Calculated properties

## Sn$_3$TeSe$_8$ (R$\bar{3}$m), under +0.75% shear between [11$\bar{2}$0] and [0001]
HISS results
theoretical E$_g$^dir: 1.403 eV

## Hg$_4$Mg$_3$Se$_2$Te$_5$ (R3m)
revPBE0 results
theoretical E$_g$^dir: 0.940 eV

## Sr$_2$CdO$_3$ (Immm)
r2SCAN meta-GGA results
theoretical E$_g$^dir: 2.708 eV

## ScIn$_2$GaN$_4$ (C2/m)
HSE06 hybrid DFT results
theoretical E$_g$^dir: 2.374 eV

## SbNTe (P2$_1$/c), +2% (001) biaxial strain
DD-RSH-CAM+SOC results
theoretical E$_g$^dir: 1.392 eV

## Y$_4$Si$_3$GeO$_{14}$ (Pm)
DD-r2SCANH results
theoretical E$_g$^dir: 8.238 eV

## m-LaNbO$_4$, +1.2% (001) biaxial strain
DFT (PBEsol) results
theoretical E$_g$^dir: 3.878 eV
observed: unstrained LaNbO4 (monoclinic fergusonite, C2/c): band gap 4.35 eV (powder, UV-vis diffuse reflectance)

## TlNbOBr$_4$ (C2), under +1.8% shear between [010] and [100]
HSE06 hybrid DFT results
theoretical E$_g$^dir: 2.106 eV

## BeZn$_3$S$_4$ (I$\bar{4}$2m)
HSE06 hybrid DFT results
theoretical E$_g$^dir: 4.021 eV
direction-averaged hole mass m$_h$ (harmonic mean): 0.435 m_0

## BeCdSe$_2$ (Pmc2$_1$)
DFT-LDA results
theoretical E$_g$^dir: 1.353 eV

## RaSrSTe (R3m), on the lattice of BaSrSTe
DD-PBE0 results
theoretical E$_g$^dir: 3.276 eV

## SrCaTi2N4 (P4mm)
HSE06 hybrid DFT results
theoretical E$_g$^dir: 1.970 eV

## ZrPbO$_4$ (I4$_1$md)
r2SCAN meta-GGA results
theoretical E$_g$^dir: 1.313 eV

## AlGa$_3$P$_2$As$_2$ (P3m1), under 4 GPa
HSE06 hybrid DFT results
theoretical E$_g$^dir: 1.815 eV

## 3R-MoSSe, -0.75% (0001) biaxial strain
evGW0@PBEsol results
theoretical E$_g$^dir: 2.104 eV

## ordered ZnSe$_{0.2}$Te$_{0.8}$ (R3m)
HSE06 hybrid DFT results
theoretical E$_g$^dir: 1.664 eV

## ordered Hf$_{0.5}$Zr$_{0.5}$O$_2$ (Pmmn), under +2.25% shear between [010] and [100]
DFT-LDA results
theoretical E$_g$^dir: 4.079 eV

## TiO$_2$ (Pna2$_1$)
DFT (PBEsol) results
theoretical E$_g$^dir: 3.330 eV
observed: TiO2 (anatase, I41/amd): smallest direct gap 3.5 eV

## B$_3$P$_2$Sb (P3m1), -1% (0001) biaxial strain
HSE06 hybrid DFT results
theoretical E$_g$^dir: 2.513 eV
E$_{strained}$ − E$_{unstrained}$: 3.365 meV atom⁻¹
average in-plane stress (tensile positive): -3.929 GPa

## AlBiO3 (C2/m), +1% biaxial strain in the (001) plane
DD-r2SCANH results
theoretical E$_g$^dir: 5.121 eV

## MgZnMo$_2$N$_4$ (P$\bar{3}$m1)
HSE06 hybrid DFT results
theoretical E$_g$^dir: 2.605 eV

## α-SnS (Pnma), -2.4% (010) biaxial strain
mBJ results
theoretical E$_g$^dir: 1.443 eV
observed: unstrained SnS (orthorhombic, Pnma): smallest direct gap 1.3 eV (approximate)

## Ag$_2$HgSiSe$_4$ (I$\bar{4}$2m)
revTPSS results
remark: doubtful: the gap is so narrow that the bands may be crossed or inverted
theoretical E$_g$^dir: 0.189 eV

## Rb$_2$TlInO$_4$ (P2/m), -2% (010) biaxial strain
r2SCAN meta-GGA results
theoretical E$_g$^dir: 1.958 eV

## MgSbO$_3$ (R$\bar{3}$), at the lattice parameters of MgBiO$_3$
HSE06 hybrid DFT results
theoretical E$_g$^dir: 2.810 eV

## defect chalcopyrite CdIn$_2$Te$_4$, under 4 GPa
DD-r2SCANH results
theoretical E$_g$^dir: 1.852 eV
observed: CdIn2Te4 (I-4) at ambient pressure: smallest direct gap 1.25 eV (293 K, unpolarized, optical absorption)

## monoclinic Ba2Cu2STeSe (Cm, monoclinic)
HSE06 hybrid DFT results
theoretical E$_g$^dir: 1.883 eV

## LiYSeTe (R3m)
rev-vdW-DF2 results
theoretical E$_g$^dir: 2.118 eV

## Pb$_3$CdTe$_4$ (Pmmm), +2% (001) biaxial strain
HSE06 hybrid DFT results
remark: doubtful: the gap is so narrow that the bands may be crossed or inverted
theoretical E$_g$^dir: 1.068 eV

## ScNaSe$_2$ (R3m), at the lattice parameters of ScAgSe$_2$
B3LYP results
theoretical E$_g$^dir: 3.503 eV

## Pb$_6$HgSTe$_6$ (R3m)
HSE06 hybrid DFT results
theoretical E$_g$^dir: 1.012 eV

## ordered MgSe$_{0.5}$Te$_{0.5}$ (P3m1)
DFT (PBEsol) results
theoretical E$_g$^dir: 1.715 eV